Computed values

When KMgInAs2 [P2/m, No. 10] is calculated with HSEsol, the formation energy is -0.64 eV atom⁻¹. We ran r2SCAN+D4 on bismuth telluroiodide [P3m1, No. 156] and found that its energy required to release solid I is 0.79 eV atom⁻¹. We ran DD-r2SCANH with spin-orbit coupling on RbLiF2 [C2/c] and found that its Eg^dir − Eg (DD-r2SCANH) is 0.00 eV. We ran r2SCAN on RbKTc2Cl6 [Fm-3m, No. 225] and found that its maximum local moment m_max is 3.87 μ_B and its Js is 0.40 T. We ran r2SCAN on Lu4O5S [C2/m, No. 12] and found that its V/N is 14.1 Å³ per atom. When TiIrP [F-43m] is calculated with PBE, the theoretical density is 9.23 g/cc, the energy relative to the most stable decomposition products is 130 meV per atom and the cohesive energy (E_coh) is 6.29 eV atom⁻¹. When Rb2PtC2 [P-3m1, No. 164] is calculated with r2SCAN+rVV10, the V/N is 25.6 Å³ per atom. Measurements on it find a volume of 26.08 Å³/atom (diffraction). We ran PBE linear response, Monte Carlo on Mn2BiSb [P-6m2, No. 187] (transition: Curie) and found that its Curie temperature from linear response is 636 K.